DFT results

| formula | space group | case | functional | remark | result | expt. |
|---|---|---|---|---|---|---|
| AuBiIn | F-43m | - | PET-OMAD-S (machine-learned potential) | - | shear modulus (Hill average) 2.53 GPa; Young's modulus (Hill average) 7.51 GPa; elastic constant C11 80.03 GPa; elastic constant C12 63.54 GPa; elastic constant C44 0.82 GPa; Poisson's ratio (Hill average) 0.482 | - |
| BiSe3 | R3m | - | PBEsol | - | formation energy 0.07 eV per atom | - |
| rhombohedral BeK4P2 | R-3m | - | PBEsol | doubtful | hole mass (harmonic mean over directions) 2.499 m_e | - |
| orthorhombic Co2HfMoSi2 | Pmc2_1 | under biaxial strain of +0.75% in the (001) plane | PBE | - | density of states within about 0.4 eV of the Fermi level 0.596 states/eV per atom; energy relative to the unstrained cell 1.717 meV/atom; mean in-plane stress, positive in tension 2.728 GPa | - |
| CsCl-type CsBr | Pm-3m | - | PET-OMAD-S (machine-learned potential) | without LO-TO splitting | highest zone-center phonon frequency 67 cm⁻¹ | highest zone-centre phonon 76.39 cm⁻¹ (measured phonon dispersion) |
| orthorhombic Al2N3Ti | Pmmn | - | PBEsol | - | volume 8.7 Å³ per atom | - |
| trigonal AlGa2In3N6 | P31m | - | revPBE+D3(BJ) | - | hole mass (harmonic mean over directions) 0.290 m_e | - |
| delafossite silver indium oxide | R-3m | - | HSE06 | - | computed band gap 1.62 eV | optical gap 2.1 eV (from a Tauc plot, at an unstated temperature, by diffuse reflectance, on a powder) |
| Sr2FeB2O6 | P21/c | - | PBE+U | - | formation energy -2.89 eV per atom | - |
| trigonal CdTe2Zn | P3m1 | - | PBE+D3(BJ) | - | volume 31.9 Å³ per atom | - |
| ZnSe | R3m | +0.5% biaxial strain in the (0001) plane | MACE-MPA-0 (machine-learned potential) | - | volume 23.9 Å³ per atom | unstrained ZnSe (F-43m): volume 22.55 Å³/atom (diffraction) |
| BaTiO3 | Pm-3m | on the lattice of PbTiO3 | PBEsol | doubtful | hole mass (harmonic mean over directions) 1.067 m_e | - |